{"formula": "WRu5Si4", "sg": "P4/mmm", "xc": "r²SCAN+SOC", "remark": "doubtful", "electronic density of states near the Fermi level (within about 0.2 eV) [states/eV per atom]": 0.219}
{"formula": "Ca2PtGaN", "sg": "P4/mmm", "xc": "DFT-r2SCAN", "electronic density of states near the Fermi level (within about 0.2 eV) [states/eV per atom]": 0.656}
{"formula": "ScTiNbAu", "sg": "P4mm", "xc": "rSCAN", "electronic density of states near the Fermi level (within about 0.2 eV) [states/eV per atom]": 1.122}
{"formula": "BeCu2SnTe4", "sg": "I-42m", "xc": "mTASK", "electronic density of states near the Fermi level (within about 0.2 eV) [states/eV per atom]": 0.043}
{"formula": "TaWSe3S", "sg": "Pm", "case": "-1.5% biaxial strain in the (001) plane", "xc": "rMS-RPBEl", "electronic density of states near the Fermi level (within about 0.2 eV) [states/eV per atom]": 0.524}
{"formula": "Sc3Al", "sg": "I4/mmm", "case": "on the lattice of Sc3Ga", "xc": "DFT-HSE06", "electronic density of states near the Fermi level (within about 0.2 eV) [states/eV per atom]": 0.413, "mean Fermi velocity ⟨v_F⟩ [10⁵ m/s]": 3.237}
{"formula": "Ta4Co3", "sg": "P6/mmm", "xc": "DFT-PBEsol", "electronic density of states near the Fermi level (within about 0.2 eV) [states/eV per atom]": 0.925, "Hill-averaged shear modulus G_H [GPa]": 131.8, "modulus of elasticity (Hill average) [GPa]": 335.6, "C11 [GPa]": 465.8, "C12 [GPa]": 146.4, "C13 [GPa]": 124.4}
{"formula": "AlGa3N2As2", "sg": "P3m1", "xc": "DFT (LDA)", "electronic density of states near the Fermi level (within about 0.2 eV) [states/eV per atom]": 0.093}
{"formula": "Ni3FeAl4", "sg": "P4/mmm", "xc": "MS-B86bl", "electronic density of states near the Fermi level (within about 0.2 eV) [states/eV per atom]": 0.524}
{"formula": "CaNi2Ge2", "sg": "I4/mmm", "xc": "TM", "electronic density of states near the Fermi level (within about 0.2 eV) [states/eV per atom]": 0.635}
{"formula": "Ti3Ir2Pt", "sg": "P4/mmm", "xc": "DFT (LDA)", "electronic density of states near the Fermi level (within about 0.2 eV) [states/eV per atom]": 1.003}
{"formula": "NiGe", "sg": "P4/nmm", "case": "-3% biaxial strain in the (110) plane", "xc": "DFT-r2SCAN", "electronic density of states near the Fermi level (within about 0.2 eV) [states/eV per atom]": 0.302, "mean Fermi velocity ⟨v_F⟩ [10⁵ m/s]": 5.887, "strain energy [meV per atom]": 29.89, "average of the two in-plane principal stresses (tension taken as positive) [GPa]": -13.23}
{"formula": "Ba2Co2Zn", "sg": "R-3m", "xc": "DFT (LDA)", "electronic density of states near the Fermi level (within about 0.2 eV) [states/eV per atom]": 1.191, "spin polarisation near the Fermi level [%]": -35.08, "maximum site-projected spin moment [μ_B]": 1.103}
{"formula": "WTiSi2", "sg": "P4mm", "xc": "DFT-HSE06", "electronic density of states near the Fermi level (within about 0.2 eV) [states/eV per atom]": 0.342, "mean Fermi velocity ⟨v_F⟩ [10⁵ m/s]": 7.020}
{"formula": "ZrW2S6", "sg": "C2/m", "xc": "HSE06+D3(BJ)", "electronic density of states near the Fermi level (within about 0.2 eV) [states/eV per atom]": 0.212}
{"formula": "rutile WO2", "case": "-1% biaxial strain in the (100) plane", "xc": "DFT-r2SCAN", "electronic density of states near the Fermi level (within about 0.2 eV) [states/eV per atom]": 0.228, "ħω_p (directional average) [eV]": 4.022, "⟨ρλ⟩ (orientational average) [10⁻¹⁶ Ω m²]": 18.14, "strain energy [meV per atom]": 2.777, "average of the two in-plane principal stresses (tension taken as positive) [GPa]": -4.079}
{"formula": "Hf3TaN4", "sg": "Pmm2", "case": "+2.25% uniaxial strain along [100], other dimensions held", "xc": "DFT-HSE06", "electronic density of states near the Fermi level (within about 0.2 eV) [states/eV per atom]": 0.273}
{"formula": "Zr4InB2Se", "sg": "P-6m2", "xc": "r²SCAN+rVV10", "electronic density of states near the Fermi level (within about 0.2 eV) [states/eV per atom]": 0.433}
{"formula": "1T-NbTe2", "sg": "P-3m1", "case": "+2.25% uniaxial strain along [11-20]", "xc": "r²SCAN+D3(BJ)", "electronic density of states near the Fermi level (within about 0.2 eV) [states/eV per atom]": 0.644, "mean Fermi velocity ⟨v_F⟩ [10⁵ m/s]": 4.421, "strain energy [meV per atom]": 3.858, "uniaxial stress (+ tensile, − compressive) [GPa]": 2.076}
{"formula": "SrRhAs", "sg": "P63/mmc", "xc": "DFT-PBEsol", "electronic density of states near the Fermi level (within about 0.2 eV) [states/eV per atom]": 0.909, "Hill-averaged shear modulus G_H [GPa]": 31.16, "modulus of elasticity (Hill average) [GPa]": 82.88, "C11 [GPa]": 166.4, "C12 [GPa]": 110.1, "C13 [GPa]": 40.91}
{"formula": "MgZrNi2", "sg": "Amm2", "xc": "vdW-DF-cx", "electronic density of states near the Fermi level (within about 0.2 eV) [states/eV per atom]": 0.708}
{"formula": "body-centered cubic Li", "xc": "WC", "electronic density of states near the Fermi level (within about 0.2 eV) [states/eV per atom]": 0.483, "mean Fermi velocity ⟨v_F⟩ [10⁵ m/s]": 8.440, "ħω_p (directional average) [eV]": 6.654, "⟨ρλ⟩ (orientational average) [10⁻¹⁶ Ω m²]": 9.645, "observed": "plasma energy = 6.4 eV (by fitting optical data)"}
{"formula": "Hf3TaNi2", "sg": "Fmm2", "xc": "DFT-HSE06", "electronic density of states near the Fermi level (within about 0.2 eV) [states/eV per atom]": 0.591}
{"formula": "GeSi7C2", "sg": "R3m", "case": "at 4 GPa", "xc": "PBEsol+D3(BJ)", "electronic density of states near the Fermi level (within about 0.2 eV) [states/eV per atom]": 0.103}